DFT results

Sb2Te3 in Pnma, two-dimensional (2D) nanosheet, 1L
functional: PBE+D3(BJ)
electron affinity: 4.01 eV

MoSi2C3(010) slab in Imm2, 19.3-Å-thick slab
functional: PBE
work function: 5.20 eV

GaRhTh in P-62m, Zr_Th defect, dopant: Zr, 11.1%
functional: r2SCAN
lattice constant a: 7.166 Å
lattice constant c: 4.035 Å
mean distance from the doped site to its 11 nearest neighbours: 3.053 Å
change in volume per atom: -1.732 %

Cs2S3(100) slab in Cmc21, 11.4-Å-thick slab
functional: HSE06@PBE
calculated band gap: 2.50 eV

SnGe3Si2N8 in Pm, C_N defect (site 7 of 8), 1 out of 16
functional: PBEsol
net spin moment of the cell: 1 μB
largest spin moment on one atom: 0.384 μB

Al3As2Sb in P3m1
functional: PBEsol
lattice constant a: 4.129 Å
lattice constant c: 10.12 Å

tetragonal WSi2 in I4/mmm, Ga substituting for Si, 1 in 18
functional: PBE
remark: doubtful
density of states within about 0.4 eV of the Fermi level: 0.175 states/eV per atom

sinoite (Si2N2O), (010) surface, 8.3-Å-thick slab
functional: PBEsol
ionization potential: 6.59 eV

PtPdSiGe in Pmc21
functional: MACE-MPA-0 (machine-learned potential)
shear modulus (Hill average): 49.95 GPa
Young's modulus (Hill average): 134.3 GPa
highest zone-centre vibration of the computed cell: 322.0 cm⁻¹
energy of mixing from PdPtGe2 and PdPtSi2 in the Pmc21 structure: 4.824 meV/atom

ordered InSe0.5S0.5 in R3m, two-dimensional (2D) nanosheet, 1L
functional: PET-OMAD-S+D3(BJ) (machine-learned potential)
cleavage energy: 0.48 J/m²

MnP-type PtSi, V_Pt (q = 0) defect, 32-atom supercell
functional: PBE
density of states within about 0.4 eV of the Fermi level: 0.253 states/eV per atom

TiZrPb2O6 in Pmm2
functional: PBE
density: 7.521 g/cm³
mean distance to the nearest neighbour: 2.044 Å
lattice constant a: 4.035 Å
lattice constant b: 7.987 Å
mean distance from Pb to its 12 nearest neighbours: 2.963 Å

Tc2KRbO8 in I-4
functional: SevenNet-l3i5 (machine-learned potential)
shear modulus (Hill average): 8.34 GPa
Young's modulus (Hill average): 21.31 GPa
highest zone-centre vibration of the computed cell: 928.1 cm⁻¹
energy of mixing from KTcO4 and RbTcO4 in the I41/a structure: 1.637 meV/atom
Poisson's ratio (Hill average): 0.277
longitudinal speed of sound in a polycrystal: 2.901 km/s

hcp Zr(10-11) slab, 4.9-Å-thick slab
functional: PBE
remark: doubtful: the cells may differ in a second way, such as a distortion that only some of them made, so their differences needn't come from the stated change
surface energy: 1.42 J/m²
observed: Zr (α (hcp), P63/mmc): mean surface energy 1.9 J/m²

Pb8SeS3Te4 in I4/mmm
functional: r2SCAN
energy of formation: -0.52 eV per atom

ZrHf3CN3 in Amm2
functional: PET-OMAD-S (machine-learned potential)
bulk modulus: 249 GPa

ordered AlP0.5As0.5 in P-4m2, Al_P (q = 0) defect, 32-atom host supercell, chemical potentials taken from the elemental phases
functional: PET-OMat-S (machine-learned potential)
defect formation energy: 3.86 eV

TiNb(100) slab in Cmmm, 9.7-Å-thick slab
functional: rev-vdW-DF2
work function: 3.74 eV

HfZrSi2 in P21/m, (100) surface, 10.6 Å film
functional: SevenNet-0 (machine-learned potential)
surface energy: 1.79 J/m²

SiC in P-6m2
functional: LDA
volume: 13.2 Å³ per atom
observed: SiC (R3m): volume 10.33 Å³/atom (diffraction)

Al3P2As in I-4m2
functional: r2SCAN+D3(BJ)
remark: doubtful: it includes the strain energy of another functional's geometry
energy of formation: -0.67 eV per atom

rutile HfO2
functional: HSE06
calculated smallest direct gap: 5.635 eV
observed: HfO2 (phase not stated): smallest direct gap 5.9 eV

Al2Ni2CoTi(010) slab in Amm2, 4.0-Å-thick slab
functional: PBEsol
density of states within about 0.2 eV of the Fermi level: 0.737 states/eV per atom

ordered CaCl1.5Br0.5(11-20) slab in P-6m2, 4.7-Å-thick slab
functional: PBE+D3(BJ)
calculated band gap: 4.72 eV

WTaSi4(010) slab in Cmmm, 8.0-Å-thick slab
functional: PBEsol
density of states within about 0.2 eV of the Fermi level: 0.392 states/eV per atom

InBPAs in P3m1
functional: MS2
density of states within about 0.4 eV of the Fermi level: 0.048 states/eV per atom

PtS2 in P-3m1, two-dimensional (2D) nanosheet, number of layers: 4
functional: PBE+D3(BJ)
ionization potential: 5.30 eV

GaAl2As3 in Imm2, (100) surface, 12.1 Å film
functional: PBEsol
electron affinity: 4.31 eV

TiZrGe2Si2 in C2, Cu_Si defect (14-fold site), 1 out of 12
functional: PBEsol
substitution energy: 1.44 eV

2H-WTe2, Bi_Te defect, 1 out of 16
functional: rev-vdW-DF2
lattice constant a: 3.527 Å
mean distance from the doped site to its 3 nearest neighbours: 2.882 Å
change in volume per atom: -0.027 %

wurtzite HgS(10-10) slab, 7.4-Å-thick slab
functional: PBE
electron affinity: 4.93 eV

ZrCdY2O6(001) slab in P21/c, 8.6-Å-thick slab
functional: PBE
mean distance to the nearest neighbour: 2.110 Å
distance between the film's outermost nuclei: 7.385 Å
shortest distance between two atoms: 1.934 Å